r2SCAN meta-GGA run on Ti3Pt2NiSi3 (space group P3m1) finished: elastic stiffness constant C13 = 108.7 GPa, elastic stiffness constant C33 = 312.5 GPa, elastic stiffness constant C44 = 77.21 GPa, ν (Hill average) = 0.296, longitudinal wave velocity of the polycrystalline aggregate = 6.042 km/s, v_t (polycrystal) = 3.250 km/s
HSE06 hybrid DFT run on OZn, biaxially strained by +2.4% in the (10-10) plane finished: mean atomic volume = 12.3 Å^3/atom [experiment: unstrained OZn (P63mc): volume 11.80 Å³/atom (diffraction)]